Simulation summary

At the HISS level, C40 TiSi2 shows a cell volume per atom of 13.7 A^3/atom. In experiments on TiSi2 (Fddd), the volume is 14.14 Å³/atom (diffraction).
According to MACE-MPA-0 (machine-learned potential), alpha-Sr2VO4 (-0.5% biaxial strain in the (100) plane) has a cell volume per atom of 13.7 A^3/atom. When unstrained Sr2VO4 (I4/mmm) is measured, the volume is 13.22 Å³/atom (diffraction).
At the hybrid DFT (HSE06) level, MnCo2Tl3 (space group P4/mmm, #123) (remark: doubtful) shows a cell volume per atom of 20.8 A^3/atom.
According to r2SCAN+D3(BJ), Sb2S7 (space group P-1, #2) has a cell volume per atom of 26.3 A^3/atom.
According to MS0, MAX-phase Mo2GaC (-1.6% uniaxial strain along [0001]) has a cell volume per atom of 13.1 A^3/atom.
According to hybrid DFT (HSE06), CeCu2Sn2 (space group I4/mmm, #139) has a cell volume per atom of 21.5 A^3/atom.
According to DFT (r2SCAN), Mg6ZnAl (space group Cmmm, #65) (Cmmm order) has a cell volume per atom of 20.1 A^3/atom.
According to PET-OMAD-S+D3(BJ) (machine-learned potential), Ag2MgI4 (space group Cmmm, #65) has a cell volume per atom of 28.6 A^3/atom.
At the PET-OMAD-S (machine-learned potential) level, BiInO3 (space group Pna21) (+1.6% uniaxial strain along [010]) shows a cell volume per atom of 14.0 A^3/atom. Measurements on unstrained BiInO3 (Pna21) find a volume of 13.99 Å³/atom (diffraction).
At the MACE-MPA-0+D3(BJ) (machine-learned potential) level, chalcopyrite AgGaS2 (space group I-42d) (+0.8% biaxial strain in the (100) plane) shows a cell volume per atom of 21.4 A^3/atom. Experimentally, unstrained AgGaS2 (I-42d) has a volume of 21.15 Å³/atom (diffraction).
According to hybrid DFT (HSE06), NaLu2NbO6 (space group R3, #146) (R3 order with 75% unlike pairs) has a cell volume per atom of 13.1 A^3/atom.
According to SevenNet-0 (machine-learned potential), PdNi3GeSi3 (space group R3, #146) (-1% uniaxial strain along [11-20]) has a cell volume per atom of 12.5 A^3/atom.
At the DFT-PBEsol level, PbGe3O8 (space group C2/m, #12) (+1.6% uniaxial strain along [010]) shows a cell volume per atom of 10.5 A^3/atom.
At the SevenNet-0 (machine-learned potential) level, CrVTiN3 (space group P3m1) (remark: not the ground state) shows a cell volume per atom of 9.0 A^3/atom.
At the DFT-PBEsol level, open-framework Si (Si24) (space group Cmcm, #63) (-0.8% uniaxial strain along [001]) shows a cell volume per atom of 21.5 A^3/atom. Measurements on unstrained Si (Fd-3m) find a volume of 20.02 Å³/atom (300 K, diffraction).
At the AM05 level, Al3B3Sb4As2 (space group P3m1, #156) shows a cell volume per atom of 21.6 A^3/atom.
According to DFT (r2SCAN), Hg2ZnSb2 (space group P3m1, #156) (+1% biaxial strain in the (0001) plane) has a cell volume per atom of 26.4 A^3/atom.
According to hybrid DFT (HSE06), Al3Te2Se2 (space group C2/m, #12) (+0.75% biaxial strain in the (100) plane) has a cell volume per atom of 23.6 A^3/atom.
At the DFT (r2SCAN) level, PbSb2O6 (space group P-31m) shows a cell volume per atom of 14.7 A^3/atom. As measured, PbSb2O6 (P-31m) has a volume of 14.54 Å³/atom (diffraction).
According to SG4, BiSbTe3 (space group C2/m) has a cell volume per atom of 31.5 A^3/atom.
At the DFT (r2SCAN) level, Zr2Zn3Al3 (space group Pmmm, #47) (+0.75% biaxial strain in the (100) plane) shows a cell volume per atom of 16.8 A^3/atom.
At the PET-OMat-S (machine-learned potential) level, MnFe11Ir4 (space group Pm-3m, #221) (+0.8% biaxial strain in the (001) plane) shows a cell volume per atom of 12.8 A^3/atom.
According to MACE-MPA-0 (machine-learned potential), ordered Ta0.5Nb0.5Mo (space group Pmmm, #47) (-2% biaxial strain in the (010) plane) has a cell volume per atom of 16.5 A^3/atom.
At the DFT (r2SCAN) level, Zn6S2Te3Se (space group P1) (at 2 GPa) shows a cell volume per atom of 23.5 A^3/atom.